Computed values

According to vdW-DF-cx, IrPt₂Al₂ in P3̄m1 (at 20 GPa) has a mean atomic volume of 14.0 Å3/atom. At the DFT-PBEsol level, L12 Mn₃Pt (+1.2% [110] uniaxial strain) (remark: doubtful) shows an average DOS within approximately ±0.2 eV of the Fermi level of 0.616 states/eV per atom, an average band velocity magnitude at EF of 3.769 10⁵ m/s, a spin polarization near the Fermi level of -15.23 %, a maximum site-projected spin moment of 2.667 Bohr magnetons, an energy relative to the unstrained structure of -135.6 meV/atom and a uniaxial tensile stress (negative in compression) of -0.620 GPa. In experiments on unstrained Mn3Pt (Cu3Au type, Pm-3m), the ordered moment is 3 μB (for Mn, 77 K, atomically ordered). According to DFT-PBEsol, RaSnF₆ in R3̄ (at 6 GPa) has a mean atomic volume of 13.7 Å3/atom. According to DFT-r2SCAN, CaGeIn₄O₈ in R3m (remark: without LO-TO splitting) has a highest phonon wavenumber at q = 0 (without LO–TO splitting) of 663 cm-1. At the DFT-PBEsol level, magnesium boron nitride (Mg₃BN₃) in P6₃/mmc (+0.5% biaxial strain parallel to (112̄0)) (remark: without LO-TO splitting) shows a highest phonon wavenumber at q = 0 (without LO–TO splitting) of 1806 cm-1. At the DFT-HSE06 level, NdCuSi in P63/mmc shows a mean atomic volume of 20.2 Å3/atom. Measurements on it find a volume of 20.01 Å³/atom (diffraction). At the DFT-r2SCAN level, lutetium pyrosilicate (Lu₂Si₂O₇) in C2/m (at 8 GPa) shows a maximum distance from O to its first-shell neighbors of 1.619 Å and a (V − V0)/V0 of -4.739 %. According to SevenNet-0 (machine-learned potential), NbCo3Al2 in P4/mmm (at 10 GPa) has a mean atomic volume of 12.1 Å3/atom. According to DFT-HSE06, CoNiCd₂ in P4/mmm has an average DOS within approximately ±0.2 eV of the Fermi level of 0.395 states/eV per atom, an average band velocity magnitude at EF of 4.904 10⁵ m/s, a GH of 58.77 GPa, a modulus of elasticity (Hill average) of 152.3 GPa, a c11 of 219.8 GPa and a c12 of 46.22 GPa. At the rVV10 level, Se in C2/m (at 2 GPa) (remark: without LO-TO splitting) shows a highest phonon wavenumber at q = 0 (without LO–TO splitting) of 340 cm-1. In experiments on Se (chain-structured selenium, P3121) at ambient pressure, the highest zone-centre phonon is 236 cm⁻¹ (powder, Raman spectroscopy). At the DFT-r2SCAN level, BaSr₂NiO₄ in C2/c shows a formation enthalpy of -2.41 eV/atom. According to rigid-ion Morse (force field), SrTiO3 in R-3 has a mean atomic volume of 13.7 Å3/atom. In experiments on SrTiO3 (Pm-3m), the volume is 11.91 Å³/atom (diffraction). At the DFT-PBEsol level, Cd5ZnO6 in P-4m2 shows a maximum phonon frequency at Γ (simulation cell) of 568.4 cm-1. At the MACE-MPA-0 (machine-learned potential) level, Be₂Cd₃Se₅ in R3m (cell parameters taken from Be₂Zn₃Se₅) shows a lowest zone-center optical phonon frequency (negative if imaginary) of -26.40 cm-1. According to PET-OMAD-S (machine-learned potential), Al₂PAs in P3m1 (-1.2% biaxial strain parallel to (0001)) has a lowest zone-center optical phonon frequency (negative if imaginary) of 77.68 cm-1, an average lattice thermal conductivity at 300 K of 42.42 W/(m K), a 300 K lattice thermal conductivity (LTC) transverse to the c axis of 45.55 W/(m K), a lattice thermal conductivity parallel to c (300 K) of 36.16 W/(m K) and a mean phonon thermal conductivity κph at 300 K, excluding phonon-isotope scattering of 42.42 W/(m K). According to PBE0, tetragonal zircon bismuth vanadate has a mean atomic volume of 14.3 Å3/atom. When it is measured, the volume is 14.63 Å³/atom (diffraction). At the HISS level, LaRh₂Si₂N in I4/mmm (+4.5% (100) biaxial strain, out-of-plane dimension fixed) shows a lowest zone-center optical phonon frequency (negative if imaginary) of 78.96 cm-1. At the PBEsol+SOC level, MnRuZn₄ in P4/mmm shows a calculated energy band gap of 0.00 eV. According to DFT-r2SCAN, Nb₃MoRu₂ in Cmmm has a formation enthalpy of -0.28 eV/atom. At the DFT-PBEsol level, Ti₆ZrMoC₄ in R3m shows a bulk modulus B of 151 GPa. According to DFT-HSE06, Y₂RuSi in P4/mmm has a calculated energy band gap of 0.00 eV. According to PBEsol+D3(BJ), Al₅P₄Sb in I4̄m2 has a mean atomic volume of 21.7 Å3/atom. At the MACE-MPA-0 (machine-learned potential) level, Mg₂Cu₃S₄Te in R3m (remark: without LO-TO splitting) shows a highest phonon wavenumber at q = 0 (without LO–TO splitting) of 383 cm-1. At the DFT (LDA) level, Ba₄TeSe₃ in R3̄m shows a CBM effective mass of 0.37 m₀. At the DFT-r2SCAN level, NbVAu₂ in P4/mmm (+0.75% biaxial strain parallel to (110)) shows a cell parameter a of 3.944 Å, a unit-cell edge length c of 4.214 Å, a mass per unit volume of 13.63 g cm⁻³, a mean nearest-neighbour distance of 2.764 Å, a shortest bond length from V to its first coordination sphere of 2.764 Å and a maximum distance from V to its first-shell neighbors of 2.886 Å. According to r2SCAN+D3(BJ), Mg₂AlIn₃O₈ in R3̄m (remark: doubtful: it includes the strain energy of another functional's geometry) has a formation enthalpy of -2.40 eV/atom. At the DFT (LDA) level, La₃YO in Pm3̄m (at 1 GPa) shows an average DOS within approximately ±0.2 eV of the Fermi level of 0.754 states/eV per atom. According to WC, Gd₂ScInO in P4/mmm (remark: not the ground state) has a calculated energy band gap of 0.00 eV. At the HISS level, ZrPtPd2 in Cmcm shows a calculated energy band gap of 0.00 eV. At the PET-OMAD-S (machine-learned potential) level, AgSb3S6 in C2/m shows a formation enthalpy of -0.17 eV/atom. According to PET-OMat-S (machine-learned potential), KAlPH in P63mc has a c44 of 22.43 GPa, a Poisson's ratio νH in the Hill approximation of 0.225, a polycrystalline longitudinal elastic wave velocity vl of 6.100 km s⁻¹, a polycrystalline transverse sound velocity of 3.634 km s⁻¹ and a θD from elastic constants of 436.4 K. At the PET-OMat-S (machine-learned potential) level, Hf₄AuC₂P in P6̄m2 (remark: without LO-TO splitting) shows a highest phonon wavenumber at q = 0 (without LO–TO splitting) of 525 cm-1.